ordered Mo2Si0.5Ge0.5 [I422]
functional: r²SCAN-L
average DOS within approximately ±0.4 eV of the Fermi level: 0.803 states/eV per atom
alloy formation enthalpy from the I4/mcm parent compounds Mo2Si and Mo2Ge: 15.39 meV atom⁻¹

ZrHf2B6 (zirconium hafnium boride) [P6/mmm]
functional: r2SCAN
mass per unit volume: 9.467 g/cm³
average nearest-neighbor distance: 2.042 Å
lattice constant a: 5.448 Å
c: 3.501 Å
avg. NN distance at the Zr site (12 neighbors): 2.528 Å

RuRh2Al3 [P4/mmm], on the lattice of RuCo2Al3
functional: MS1
average DOS within approximately ±0.2 eV of the Fermi level: 0.222 states/eV per atom

Ba2MgF6 (barium magnesium fluoride) [I4/mmm]
functional: PBEsol
CBM effective mass: 0.66 m0

NaAlSe2 (sodium aluminum selenide) [C2], +2.4% uniaxial strain along [010], other dimensions held
functional: HSE06
computed lowest direct band-gap energy E_dir: 3.746 eV

La2Au4Zn2GaSn [C222]
functional: optB88-vdW
average DOS within approximately ±0.4 eV of the Fermi level: 0.581 states/eV per atom
alloy formation enthalpy from the I-4m2 parent compounds LaAu2ZnGa and LaAu2ZnSn: 1.306 meV atom⁻¹

CaMn2NP [Cmcm]
functional: mBEEF
average DOS within approximately ±0.4 eV of the Fermi level: 0.550 states/eV per atom
degree of spin polarisation around E_F: 3.06 %
maximum site-projected spin moment: 1.751 μB

K2MgZnSTe2 [Cm]
functional: LDA
mean atomic volume: 28.9 Å³/atom

Sr2Ir2AlSi (strontium iridium aluminum silicide) [P4mm], -3% biaxial strain in the (001) plane
functional: HSE06
average DOS within approximately ±0.2 eV of the Fermi level: 0.542 states/eV per atom

Ag3SbS2Te2 [C2]
functional: PET-OMAD-S (machine-learned potential)
shear modulus (VRH average): 11.81 GPa
E_VRH: 32.62 GPa
highest Gamma-point phonon wavenumber of the calculated cell: 307.7 cm^-1
Voigt-Reuss-Hill Poisson ratio ν_VRH: 0.381
longitudinal acoustic velocity (polycrystalline average): 3.242 km/s
S-wave velocity of the polycrystalline material: 1.421 km/s

HgScOSe [C2/m]
functional: MACE-MPA-0 (machine-learned potential)
remark: doubtful: it relaxed to a cell whose proportions differ from the given one's by over 8%; without LO-TO splitting
highest Γ-point phonon frequency: 557 cm^-1

PoO2 [Fm-3m]
functional: PET-MAD-S 1.6+D3(BJ) (machine-learned potential)
frequency of the lowest Γ-point optical mode (negative values denote imaginary frequencies): -73.78 cm^-1

α-cristobalite GeO2
functional: PBEsol
mean atomic volume: 14.9 Å³/atom
lab value: GeO2 (P42/mnm): volume = 9.21 Å³/atom (diffraction)

Ca2AlSbO6 [C2/m]
functional: PBEsol
computed lowest direct band-gap energy E_dir: 3.223 eV

Na4AuHCl2 [P2/m]
functional: r2SCAN
CBM effective mass: 0.30 m0

Zr4Si2CN [P-3m1], -2.25% biaxial strain in the (0001) plane, other dimensions held
functional: HSE06
computed band-gap energy: 0.00 eV

ZnTi5 [P-6m2], on the lattice of MgTi5
functional: r2SCAN
ρ × λ parallel to the c axis: 66.75 10⁻¹⁶ Ω m²

Co2ZrSi2 (cobalt zirconium silicide) [Fmmm]
functional: HSE06
mean atomic volume: 13.1 Å³/atom

Sr2Mg3O5 (strontium magnesium oxide) [Immm], +0.8% uniaxial strain along [001]
functional: HSE06
remark: without LO-TO splitting
highest Γ-point phonon frequency: 591 cm^-1

Co4AgRuAl4 [P2/m]
functional: HSE06
average DOS within approximately ±0.4 eV of the Fermi level: 0.263 states/eV per atom
degree of spin polarisation around E_F: 17.86 %
maximum site-projected spin moment: 1.942 μB

ordered HfS1.25Te0.75 [P3m1]
functional: LDA
mean atomic volume: 23.6 Å³/atom

SnPtS3Se [Cm]
functional: optB88-vdW
formation enthalpy: -0.49 eV/atom

CaWO4 (calcium tungsten oxide) [I41/a], +0.75% biaxial strain in the (001) plane
functional: LDA
E(ε) − E(0): 0.732 meV atom⁻¹
average in-plane normal stress (+ tensile, − compressive): 1.567 GPa

Ga2B2AsBi3 [C2]
functional: LDA
formation enthalpy: 0.36 eV/atom